Within Boltzmann equation in r2SCAN+rVV10, CdAlSbTe (R3m, No. 160) is found to have a share of the lattice thermal conductivity that is tunnelling between modes at 300 K by the Boltzmann equation in r2SCAN of 0.49 %, a ratio of the best direction's lattice thermal conductivity to the worst's at 300 K by the Boltzmann equation in r2SCAN of 1.38, a lattice thermal conductivity in its worst direction at 300 K by the Boltzmann equation in r2SCAN of 6.57 W/(m K), a mean width of the phonons, as a share of their frequency, at 300 K by the Boltzmann equation in r2SCAN of 0.99 % and a mean lattice thermal conductivity at 300 K by the Boltzmann equation in r2SCAN of 8.25 W/(m K).
In the lab, BaSnO3 (Pm-3m) shows a thermal conductivity of 13.2 W/(m K) (single crystal, 300 K, 3-omega). Within Boltzmann equation in r2SCAN, cubic BaSnO3 (Pm-3m) is found to have a share of the lattice thermal conductivity that is tunnelling between modes at 300 K by the Boltzmann equation in r2SCAN of 3.55 %, a ratio of the best direction's lattice thermal conductivity to the worst's at 300 K by the Boltzmann equation in r2SCAN of 1.00, a lattice thermal conductivity in its worst direction at 300 K by the Boltzmann equation in r2SCAN of 8.42 W/(m K), a mean width of the phonons, as a share of their frequency, at 300 K by the Boltzmann equation in r2SCAN of 2.28 % and a mean lattice thermal conductivity in r2SCAN at 300 K of 8.42 W/(m K).
In experiments on AgGaTe2 (I-42d), the thermal conductivity is 1 W/(m K) (chalcopyrite, 300 K). Within Boltzmann equation in r2SCAN+rVV10, AgGaTe2 (I-42d) is found to have a share of the lattice thermal conductivity that is tunnelling between modes at 300 K by the Boltzmann equation in r2SCAN of 5.78 %, a ratio of the best direction's lattice thermal conductivity to the worst's at 300 K by the Boltzmann equation in r2SCAN of 1.03, a lattice thermal conductivity in its worst direction at 300 K by the Boltzmann equation in r2SCAN of 1.53 W/(m K), a mean width of the phonons, as a share of their frequency, at 300 K by the Boltzmann equation in r2SCAN of 3.31 % and a mean lattice thermal conductivity in r2SCAN with dispersion forces at 300 K of 1.56 W/(m K).
Within Boltzmann equation in r2SCAN+D4, La4Rh2Br3 (P-3m1) is found to have a share of the lattice thermal conductivity that is tunnelling between modes at 300 K by the Boltzmann equation in r2SCAN of 4.16 % and a mean width of the phonons, as a share of their frequency, in r2SCAN with dispersion forces at 300 K of 2.0 %.
ZrSnO4 (Cmmm) was studied in Boltzmann equation in r2SCAN, where its share of the lattice thermal conductivity that is tunnelling between modes at 300 K by the Boltzmann equation in r2SCAN equals 1.23 %, its ratio of the best direction's lattice thermal conductivity to the worst's at 300 K by the Boltzmann equation in r2SCAN equals 1.62, its lattice thermal conductivity in its worst direction at 300 K by the Boltzmann equation in r2SCAN equals 24.23 W/(m K), its mean width of the phonons, as a share of their frequency, in r2SCAN at 300 K equals 1.3 % and its mean lattice thermal conductivity at 300 K by the Boltzmann equation in r2SCAN equals 29.77 W/(m K).
CuIn2AsS2 (I-4m2, No. 119) was studied in Boltzmann equation in r2SCAN, where its share of the lattice thermal conductivity that is tunnelling between modes at 300 K by the Boltzmann equation in r2SCAN equals 1.47 % and its mean width of the phonons, as a share of their frequency, in r2SCAN at 300 K equals 2.4 %.
Within Boltzmann equation in r2SCAN+rVV10, yttrium lead telluride (Y2PbTe) (I41/amd, No. 141) is found to have a share of the lattice thermal conductivity that is tunnelling between modes at 300 K by the Boltzmann equation in r2SCAN of 1.30 % and a mean width of the phonons, as a share of their frequency, at 300 K by the Boltzmann equation in r2SCAN of 0.59 %.
Within Boltzmann equation in r2SCAN, calcium hafnium nitride (CaHf4N6) (Cmcm, No. 63) is found to have a share of the lattice thermal conductivity that is tunnelling between modes at 300 K by the Boltzmann equation in r2SCAN of 2.81 %, a ratio of the best direction's lattice thermal conductivity to the worst's at 300 K by the Boltzmann equation in r2SCAN of 3.37, a lattice thermal conductivity in its worst direction at 300 K by the Boltzmann equation in r2SCAN of 6.86 W/(m K), a mean width of the phonons, as a share of their frequency, at 300 K by the Boltzmann equation in r2SCAN of 1.19 %, a mean lattice thermal conductivity at 300 K by the Boltzmann equation in r2SCAN of 13.41 W/(m K) and a mean lattice thermal conductivity in r2SCAN at 300 K in grains of 20 nm of 5.24 W/(m K).
ordered Cd0.5Zn0.5GeP2 (I-4, No. 82) was studied in Boltzmann equation in r2SCAN, where its share of the lattice thermal conductivity that is tunnelling between modes at 300 K by the Boltzmann equation in r2SCAN equals 0.42 %, its ratio of the best direction's lattice thermal conductivity to the worst's at 300 K by the Boltzmann equation in r2SCAN equals 1.02, its lattice thermal conductivity in its worst direction at 300 K by the Boltzmann equation in r2SCAN equals 19.09 W/(m K), its mean width of the phonons, as a share of their frequency, at 300 K by the Boltzmann equation in r2SCAN equals 0.67 % and its mean lattice thermal conductivity at 300 K by the Boltzmann equation in r2SCAN equals 19.28 W/(m K).
Within Boltzmann equation in r2SCAN, GaGeO3 (P-31m) is found to have a share of the lattice thermal conductivity that is tunnelling between modes at 300 K by the Boltzmann equation in r2SCAN of 1.58 %, a ratio of the lattice thermal conductivity in r2SCAN at 300 K in the best direction to that in the worst of 1.49, a lattice thermal conductivity in r2SCAN at 300 K in the worst direction of 20.13 W/(m K), a mean width of the phonons, as a share of their frequency, in r2SCAN at 300 K of 1.3 % and a mean lattice thermal conductivity at 300 K by the Boltzmann equation in r2SCAN of 26.73 W/(m K).
Within Boltzmann equation in r2SCAN, alpha-NaAlO2 is found to have a share of the lattice thermal conductivity that is tunnelling between modes at 300 K by the Boltzmann equation in r2SCAN of 1.00 %, a ratio of the best direction's lattice thermal conductivity to the worst's at 300 K by the Boltzmann equation in r2SCAN of 2.10, a lattice thermal conductivity in its worst direction at 300 K by the Boltzmann equation in r2SCAN of 13.27 W/(m K), a mean width of the phonons, as a share of their frequency, at 300 K by the Boltzmann equation in r2SCAN of 1.10 % and a mean lattice thermal conductivity in r2SCAN at 300 K of 22.98 W/(m K).
Ra4ZrO6 (R-3c) was studied in Boltzmann equation in r2SCAN, where its share of the lattice thermal conductivity that is tunnelling between modes at 300 K by the Boltzmann equation in r2SCAN equals 17.58 %, its ratio of the best direction's lattice thermal conductivity to the worst's at 300 K by the Boltzmann equation in r2SCAN equals 1.49, its lattice thermal conductivity in r2SCAN at 300 K in the worst direction equals 1.44 W/(m K), its mean width of the phonons, as a share of their frequency, at 300 K by the Boltzmann equation in r2SCAN equals 3.60 % and its mean lattice thermal conductivity at 300 K by the Boltzmann equation in r2SCAN equals 1.68 W/(m K).